Calculated properties

According to DFT-LDA, TiFe2Co2Au (Imm2, no. 44) (remark: doubtful) has a magnetization M of 1.04 μB per atom.
At the HSE06 hybrid DFT level, LaNiO2 (P4/mmm, no. 123) ((100) biaxial strain, ε = -3%) shows a magnetization M of 0.25 μB per atom.
At the DFT (PBEsol) level, Hf8Co2MgAg (I4/mmm) shows a magnetization M of 0.05 μB per atom.
At the r2SCAN meta-GGA level, C38-type MnAlGe (ε_[001] = -2%, uniaxial) shows a magnetization M of 0.78 μB per atom. Measurements on unstrained MnAlGe (Cu2Sb type, P4/nmm) find a saturation moment per atom of 0.567 μB (spontaneous moment).
According to PBEsol+SOC, Sr2Fe2OS2H2 (I4/mmm, no. 139) (cell parameters taken from Sr2Fe2OS2F2) has a magnetization M of 0.87 μB per atom.
According to HSE06 hybrid DFT, Co5Al4Si (P4/mmm, no. 123) has a magnetization M of 0.25 μB per atom.
At the MS-PBEl level, AgMnAlTe3 (P1) shows a magnetization M of 0.00 μB per atom.
According to r2SCAN+rVV10, CaRhPtO6 (P312, no. 149) has a magnetization M of 0.33 μB per atom.
At the DFT (PBEsol) level, FeCo4Zn3 (P4/mmm, no. 123) shows a magnetization M of 0.76 μB per atom.
According to HSE06 hybrid DFT, Ca2FeO2F2 (I4/mmm, no. 139) has a magnetization M of 0.57 μB per atom.
According to TASK, Fr2MnI2Cl4 (I4/mmm, no. 139) ((001) biaxial strain, ε = -0.5%) has a magnetization M of 0.33 μB per atom.
At the DFT (PBEsol) level, Co2Pt8ZnCd (I4/mmm, no. 139) (pressure: 10 GPa) shows a magnetization M of 0.44 μB per atom.
According to r2SCAN+rVV10, NbCo5 (F-43m, no. 216) (pressure: 6 GPa) has a magnetization M of 1.23 μB per atom.
According to PBEsol+U, CsNdS2 (R-3m, no. 166) has a magnetization M of 0.75 μB per atom.
According to v2-sregTM, Hf2ZrVN4 (P4mm) (on the lattice of Hf2ZrTiN4) has a magnetization M of 0.25 μB per atom.
At the AM05+U level, MgGdPtGe2 (I-4m2, no. 119) shows a magnetization M of 1.41 μB per atom.
At the revTPSS level, fct CoPt shows a magnetization M of 1.14 μB per atom. In the lab, it shows a net moment of 1.2 μB/atom.
According to DFT-LDA, Mn4Zn3GaSi4 (Amm2, no. 38) (cell parameters taken from Mn4Zn3GaGe4) has a magnetization M of 0.72 μB per atom.
According to HISS, Ba2IrNiO6 (Fm-3m, no. 225) has a magnetization M of 0.50 μB per atom.
According to v2-sregTM, Fe4Al3 (I4/mmm, no. 139) (ε = +4.5% along [001], all other strain components zero) has a magnetization M of 1.27 μB per atom.
At the r2SCAN+rVV10 level, VS2 (R-3m) (+1.6% biaxial strain in the (0001) plane) shows a magnetization M of 0.31 μB per atom.
At the PBEsol+SOC level, Ba2MnZn2As2O2 (I4/mmm, no. 139) ((001) biaxial strain, ε = -1%) shows a magnetization M of 0.52 μB per atom.
According to PBEsol+SOC, ErSc3In2N6 (P3m1, no. 156) has a magnetization M of 0.24 μB per atom.
According to r2SCAN meta-GGA, Zr2FeZn (P4/mmm, no. 123) has a magnetization M of 0.11 μB per atom.
According to PBEsol+SOC, MnPtS4 (P-1, no. 2) has a magnetization M of 0.00 μB per atom.
At the HSE12s level, MoSnO2 (C2/m, no. 12) shows a magnetization M of 0.00 μB per atom.
According to r2SCAN+rVV10, Mn2RuAl3 (P4/mmm) has a magnetization M of 1.02 μB per atom.
At the DFT-LDA level, Ba2RuZnO6 (Fm-3m, no. 225) (ε_[111] = +1%, uniaxial) (remark: not the ground state) shows a magnetization M of 0.18 μB per atom.
According to LDA (VWN), MnRu2Sb (Fm-3m, no. 225) has a magnetization M of 1.00 μB per atom.
At the HISS level, LiSmS2 (R-3m, no. 166) (sheared by +3.38% between the [0001] and [11-20] axes) shows a magnetization M of 1.25 μB per atom.
According to HSE06 hybrid DFT, Cs2SrMnI6 (Fm-3m) has a magnetization M of 0.50 μB per atom.
At the v2-sregTM level, CeAu2Cd (Fm-3m, no. 225) shows a magnetization M of 0.25 μB per atom.